First-principles data

PBE0 gives Al4AsP3 (space group P-43m, no. 215) a calculated band gap of 2.74 eV.

optB88-vdW predicts that a sheet of VPBr (space group P3m1) (1 layer) has a net magnetic moment of 0.33 μB per atom.

vdW-DF-cx predicts that the (001) surface plane of In-Ga-Bi compound InGaBi2 (space group P-4m2, no. 115) (9.6 Å thick) has a work function of 4.49 eV.

DFT (PBEsol) predicts that neutral Ti on the Ir site in titanium iridium palladium silicide Ti2IrPdSi4 (space group Pm, no. 6) (supercell size: 32 atoms) has a density of states within about 0.4 eV of the Fermi level of 0.497 states/eV per atom.

DFT (PBEsol) predicts that Gd2ThFe9 (space group R3m) has a net magnetic moment of 2.49 μB per atom.

DFT (PBEsol) gives the (010) surface of SnGeO4 (space group Cmmm) (13.1 Å film) an ionization potential of 7.48 eV.

DFT (PBEsol) gives the Mg-Ag-In compound Mg2Ag3In3 (space group P-6m2, no. 187) (remark: doubtful) a density of states within about 0.4 eV of the Fermi level of 0.338 states/eV per atom.

MACE-MPA-0 (machine-learned potential) predicts that the yttrium nickel silicide YNi2Si2 (space group I4/mmm, no. 139) has a formation energy of -0.86 eV per atom.

DFT (PBEsol) gives the (110) surface of CsCl-type SiRu (space group Pm-3m) (8.2 Å film) a density of states within about 0.2 eV of the Fermi level of 0.439 states/eV per atom.

r2SCAN meta-GGA predicts that Zr replacing Ru in 4H-BaRuO3 (space group P63/mmc, no. 194) (sublattice concentration 1/8) (remark: doubtful: it includes the strain energy of another functional's geometry) has a substitution energy of -7.10 eV.

DFT (PBE) predicts that Zr2As3PS12 (space group Pm, no. 6) has a hole mass (harmonic mean over directions) of 0.899 m_e, a shear modulus (Hill average) of 7.90 GPa, a Young's modulus (Hill average) of 20.17 GPa, a highest zone-centre vibration of the computed cell of 606.8 cm⁻¹, an energy of mixing from ZrP2S6 and ZrAs2S6 in the P42/m structure of 0.611 meV/atom and a Poisson's ratio (Hill average) of 0.277.

PBE0@PBE gives the (010) surface plane of M'-YTaO4 (space group P2/c, no. 13) (16.3 Å thick) an electron affinity of 2.48 eV.

DFT (PBE) gives In2GaTe2S2 (space group Pm) a mean distance from In to its nearest neighbour of 2.682 Å.

DFT-LDA predicts that Ga replacing Si in iron silicide Fe3Si (space group Fm-3m, no. 225) (sublattice concentration 1/8) has a density of states within about 0.4 eV of the Fermi level of 1.014 states/eV per atom, a net spin moment of the cell of 30.78 μB and a largest spin moment on one atom of 2.299 μB.

DFT (PBE) gives the (100) surface plane of strontium magnesium tungsten oxide Sr2MgWO6 (space group I4/m, no. 87) (11.1 Å thick) (remark: doubtful: it includes the strain energy of another functional's geometry) a surface energy of 1.30 J/m².

r2SCAN meta-GGA gives the lithium palladium hydride Li2PdH2 (space group Fmmm, no. 69) a volume of 9.7 Å³ per atom.

DFT-LDA gives a neutral Te-on-Se antisite (next to 3 Bi and 3 Sb) in a sheet of Bi2Sb2Se3Te3 (20-atom cell) (remark: doubtful) an ionization potential of 5.99 eV.

DFT (PBE) gives the (001) surface plane of Mg-Pb compound MgPb (space group C2/m, no. 12) (16.1 Å thick) a work function of 3.93 eV.

DFT (PBEsol) gives a film, in (100) orientation, of chromium oxide CrO2 (~9 Å thick) a density of states within about 0.2 eV of the Fermi level of 0.372 states/eV per atom, a spin polarisation near the Fermi level of 99.96 % and a largest spin moment on one atom of 1.742 μB.

DFT (PBE) predicts that the neutral Ge vacancy (site 1 of 4) in SnSi4CGe4 (space group Cm, no. 8) (supercell size: 30 atoms) has a density of states within about 0.4 eV of the Fermi level of 0.115 states/eV per atom.

DFT-LDA gives the (11-20) surface plane of tin germanide SnGe3 (space group R3m, no. 160) (H-terminated 6.3 Å slab) an ionization potential of 4.36 eV.

LAK predicts that Mg6SeSTe4 (space group Cm, no. 8) (remark: doubtful: it includes the strain energy of another functional's geometry) has a formation energy of -0.95 eV per atom.

WC gives a neutral Ge interstitial in GeSiCSn (space group R3m) (28-atom cell) a density of states within about 0.4 eV of the Fermi level of 0.120 states/eV per atom.

r2SCAN meta-GGA gives fluorite-type CoSi2 a volume of 12.5 Å³ per atom. In the lab, it shows a volume of 12.87 Å³/atom (diffraction).